Zn2OSe [P2_1/c]; r²SCAN+rVV10; volume 17 Å³ per atom
FeSc2TaS6 [Imma]; r²SCAN+rVV10; volume 20 Å³ per atom
Nb4Si [C2/m]; DFT-r2SCAN; volume 17 Å³ per atom
ZnAl2B2ON4 [P21]; DFT-r2SCAN; volume 10 Å³ per atom
Al2Cs26P6Te7 [P-3]; DFT-r2SCAN; volume 48 Å³ per atom
CuSiO3 (copper metasilicate) [P-1]; r²SCAN+U+rVV10; volume 11 Å³ per atom [experiment: CuSiO3 (R-3): volume = 15.50 Å³/atom (diffraction)]
W3Ag10O14 [P2]; DFT-r2SCAN; volume 15 Å³ per atom
Ca2PtGeP4 [P-1]; DFT-r2SCAN; volume 21 Å³ per atom
Nb2SiO5 [P-1]; DFT-r2SCAN; volume 12 Å³ per atom
Cr4B [Cmcm]; DFT-r2SCAN; volume 11 Å³ per atom
Sc2CrMoN5 [P21/m]; DFT-r2SCAN; volume 12 Å³ per atom
WAl2O6 [P4_2/mnm], treated as non-magnetic; DFT-r2SCAN; volume 10 Å³ per atom
Al2Te2S [P6_1]; r²SCAN+rVV10; volume 29 Å³ per atom
Ga2NiSb3 [P3m1]; r²SCAN+rVV10; volume 23 Å³ per atom
AlY3Sb4 [Pmn2_1]; r²SCAN+rVV10; volume 30 Å³ per atom
Pt2HfMgSb2 [Pmn2_1]; r²SCAN+rVV10; volume 20 Å³ per atom
rock-salt gallium nitride; DFT-r2SCAN; volume 9 Å³ per atom [experiment: GaN (P63mc): volume = 11.52 Å³/atom (diffraction)]
Sc2Ta2N [P-1]; DFT-r2SCAN; volume 17 Å³ per atom
NiGe2O6 [P4_2/mnm]; r²SCAN+U; volume 9 Å³ per atom
Al4Nb2Y [I4/mmm]; DFT-r2SCAN; volume 19 Å³ per atom
VAlMn6O16 [Fmmm]; r²SCAN+U; volume 9 Å³ per atom
TiGaSbO6 [P321]; r²SCAN+rVV10; volume 10 Å³ per atom
ZnRu16V5Ta3Si7 [I-4m2]; DFT-r2SCAN; volume 13 Å³ per atom
MoScO4F [C2/c]; DFT-HSE06; volume 17 Å³ per atom